First-principles data

formula  space group  theory  remark  result  expt.
hexagonal AlCd2InO5  No. 194  DFT (PBEsol)  doubtful: the gap is so narrow that the bands may be inverted  CBM effective mass 0.10 m₀  -
Si  -  DFT-LDA  -  volume per atom 20 Å³/atom  volume = 20.02 Å³/atom (diffraction)